Computed values

[r²SCAN with spin-orbit coupling, self-consistent] Fe7Ga [I4/mmm]: self-consistent anisotropy constant K in r2SCAN = 0.37 MJ/m³, self-consistent anisotropy energy per magnetic atom in r2SCAN = 0.032 meV
[PBEsol+DMFT at 600 K with a fixed double counting, paramagnetic] cubic Cr4CuGaSe8 [F-43m, #216]: paramagnet's gap by DMFT = 0.5 eV, largest instantaneous local moment along one axis by DMFT = 3.46 μB, lasting local moment by DMFT = 3.25 μB
[r2SCAN meta-GGA] tetragonal B2V3 [P4/mbm, #127]: magnetic moment = 0.00 μB per atom
[the RPA on the bulk modulus (on r²SCAN's orbitals)] monoclinic AlAs3In2 [Cc, #9]: bulk modulus by the RPA = 63.9 GPa
[r2SCAN meta-GGA] orthorhombic IrSiZr(2 0 1) surface [Pnma, #62]: surface energy = 2.37 J/m²
[r2SCAN meta-GGA] shandite Co3S2Sn2: density = 7.36 g/cm³, energy above competing phases = 20 meV/atom, cohesive energy = 4.09 eV/atom, states at Fermi level = 0.25 per eV per atom; vs experiment: density = 7.25 g/cm³ (rhombohedral, 298 K, calculated from X-ray cell)
[r²SCAN+U] trigonal O2Ti [P-31m, #162]: theoretical least direct gap = 2.55 eV; vs experiment: O2Ti (anatase, I41/amd): smallest direct gap = 3.5 eV
[r2SCAN meta-GGA] CaSnN2 [P-4m2], no spin: shear modulus = 25.8 GPa, Young's modulus = 72.1 GPa
[r²SCAN+U] LiV4O10 [P1] (remark: the magnetic order is undecided): largest atomic moment = 0.66 μB, magnetisation = 0.00 T, lead of parallel spins over the best other order = -1 meV per magnetic atom
[r2SCAN meta-GGA] monoclinic C5HfTi5 [C2/m, #12]: shear modulus = 163 GPa, Young's modulus = 393 GPa
[r²SCAN+rVV10] trigonal H2Mg5O6 [P-3m1, #164]: density = 3.21 g/cm³, energy above competing phases = 17 meV/atom, cohesive energy = 4.95 eV/atom
[HSE06 hybrid DFT] Ag3PS4 [Pmn21]: theoretical least direct gap = 2.21 eV, theoretical band gap with spin-orbit coupling = 2.20 eV, density = 4.56 g/cm³, energy above competing phases = -30 meV/atom; vs experiment: optical gap = 2.43 eV (at room temperature, by diffuse reflectance)
[r2SCAN meta-GGA] tetragonal Co2La2O3Se2(1 0 5) surface [I4/mmm, #139]: surface energy = 0.72 J/m²
[HSE06 hybrid DFT] CdCr2SeS3 [Imm2]: theoretical band gap = 1.74 eV
[r2SCAN meta-GGA] orthorhombic N3TaZr [Pnma, #62]: shear modulus = 150 GPa, Young's modulus = 382 GPa
[r2SCAN meta-GGA] orthorhombic CuSSb [Pnma, #62]: formation energy = -0.20 eV per atom
[r2SCAN meta-GGA] trigonal In7Sr2(11-21) surface [P-3m1, #164]: work function = 3.69 eV
[r²SCAN+rVV10] SiAsSe [C2/m]: volume = 24.3 Å³ per atom
[HSE06 hybrid DFT] CuIn2PS2 [I-4m2]: theoretical least direct gap = 0.98 eV, theoretical band gap with spin-orbit coupling = 0.98 eV
[r2SCAN meta-GGA] half-Heusler LiMgSb [F-43m]: relative energy of the ZrBeSi-type form = 167 meV per atom
[r2SCAN meta-GGA] monoclinic F7YZr(0 0 1) surface [P2_1, #4]: surface energy = 0.31 J/m²
[r²SCAN+rVV10] monoclinic O10Sc2Se3(1 0 -2) surface [P2_1/c, #14]: surface energy = 0.56 J/m²
[r2SCAN meta-GGA] monoclinic Al4O7Sr [C2/c, #15]: magnetic moment = 0.00 μB per atom
[PBEsol+DMFT at 600 K with a fixed double counting, paramagnetic] cubic Co4Ga3Ge [Im-3m, #229], double counting: fixed, bands: pbesol, kelvin: 600: paramagnet's gap by DMFT = 0.0 eV, mass enhancement by DMFT = 1.65, electronic heat capacity coefficient γ by DMFT, per formula unit = 46.7 mJ/(mol K²), paramagnet's largest lasting local moment along one axis by DMFT = 0.31 μB, largest instantaneous local moment along one axis by DMFT = 1.38 μB
[r2SCAN meta-GGA] monoclinic Al3Fe7 [C2/m, #12]: volume = 12.3 Å³ per atom
[r2SCAN meta-GGA] monoclinic MoO7Te2 [P2_1/c, #14]: formation energy = -1.47 eV per atom
[r2SCAN meta-GGA] cubic Au3Bi4La3(1 1 1) surface [I-43d, #220]: surface energy = 0.87 J/m²
[HSE06 hybrid DFT] cubic Cs2NaSb [Fm-3m, #225]: theoretical least direct gap = 0.51 eV
[r²SCAN+DMFT at 600 K with a fixed double counting] Fe3Al [Fm-3m]: magnetic ions' share of the states at the poorer edge of the gap by DMFT, taken as 0 if there is no gap or a wide band sets it = 0.00 %, mean lasting moment of the Fe atoms by DMFT = 1.16 μB
[r2SCAN meta-GGA] orthorhombic H3NbNi [Cmcm, #63]: density = 7.17 g/cm³, energy above competing phases = -3 meV/atom, cohesive energy = 3.80 eV/atom, states at Fermi level = 0.26 per eV per atom
[derived from r²SCAN and from AFQMC on cohesion (with the RPA's size correction)] monoclinic AlNaP [C2/m, #12]: cohesive energy by AFQMC per volume = 0.1529 eV/Å³
[r²SCAN+rVV10] SiPN3 [Cc]: magnetic moment = 0.00 μB per atom